Calculated properties

According to DFT (r2SCAN), CdIn2HfO6 [R3] has an ε(0) of 14.2.

At the r2SCAN+D4 level, BeTe [P42/mnm] (uniaxial strain ε = +2% along [110]) shows an ε(0) of 7.9.

At the DFT (r2SCAN) level, BeZnSe2 [R3m] shows an ε(0) of 8.6.

According to DFT-PBEsol, Mg4SeTe3 [R3m] (-1.6% equibiaxial strain in (0001)) has an ε(0) of 7.8.

According to r2SCAN+D4, cubic BAs (external pressure of 3 GPa) has an ε(0) of 9.3.

At the DFT-PBEsol level, BaMoO4 [Cmcm] shows an ε(0) of 7.4. When BaMoO4 (I41/a) is measured, the static permittivity is 9.3 (ceramic, microwave frequency).

According to DFT (r2SCAN), Ga4S4TeSe [Imm2] has an ε(0) of 8.0.

According to DFT-PBEsol, HfSiO4 [I41/amd] (+2% equibiaxial strain in (001)) has an ε(0) of 12.4. In the lab, unstrained HfSiO4 (I41/amd) shows a static permittivity of 9.71 (powder, LCR meter at 1 MHz).